- MoFeAl6 intermetallic [C2/m, no. 12], -1.2% biaxial strain in the (100) plane: DFT (LDA) atomic volume 13.4 Å^3/atom
- t-hafnium oxide, +2% biaxial strain in the (001) plane: DFT-r2SCAN atomic volume 11.3 Å^3/atom; vs experiment: unstrained HfO2 (P21/c): volume = 11.53 Å³/atom (diffraction)
- rhombohedral antimony, -2% biaxial strain in the (0001) plane: PBE+D3 atomic volume 30.8 Å^3/atom; vs experiment: unstrained Sb (R-3m): volume = 29.99 Å³/atom (78 K, diffraction)
- RbGeI3 [Pm-3m]: DFT-r2SCAN atomic volume 41.7 Å^3/atom; vs experiment: volume = 43.07 Å³/atom (diffraction)
- cadmium scandium telluride (CdSc2Te4) [I-4, no. 82]: DFT-PBE atomic volume 38.0 Å^3/atom
- Ni3Au3Sn2 intermetallic [R-3m, no. 166]: DFT-r2SCAN atomic volume 16.2 Å^3/atom
- HfWC2 [R-3m]: DFT-r2SCAN atomic volume 11.3 Å^3/atom
- magnesium copper oxide (Mg2Cu3O5) [Imm2, no. 44]: SevenNet-0 (machine-learned potential) atomic volume 11.0 Å^3/atom
- gallium aluminum arsenide (Ga2AlAs3) [P3m1, no. 156], -0.75% biaxial strain in the (0001) plane: PET-OMat-S (machine-learned potential) atomic volume 23.4 Å^3/atom
- Fe8CN [Fm-3m, no. 225]: DFT-PBE atomic volume 10.8 Å^3/atom
- Au2HgSiTe4 [I-42m]: PBE+D3 atomic volume 30.8 Å^3/atom
- ordered Mg0.5Cd0.5In2O4 [F-43m, no. 216]: DFT-PBE atomic volume 13.9 Å^3/atom
- ordered Hf0.2Ti0.8N [Immm, no. 71], at 8 GPa: SevenNet-l3i5 (machine-learned potential) atomic volume 9.8 Å^3/atom
- SnSi5C4Ge2 [P3m1], +1% biaxial strain in the (10-10) plane: PET-OMAD-S (machine-learned potential) atomic volume 14.4 Å^3/atom
- lutetium lanthanum ruthenium silicide (LuLaRu6Si4) [P6/mmm, no. 191], -2% biaxial strain in the (0001) plane: DFT-r2SCAN atomic volume 15.8 Å^3/atom
- InSb3Se2Te4 [Pm, no. 6]: PET-MAD-S 1.6+D3(BJ) (machine-learned potential) atomic volume 30.4 Å^3/atom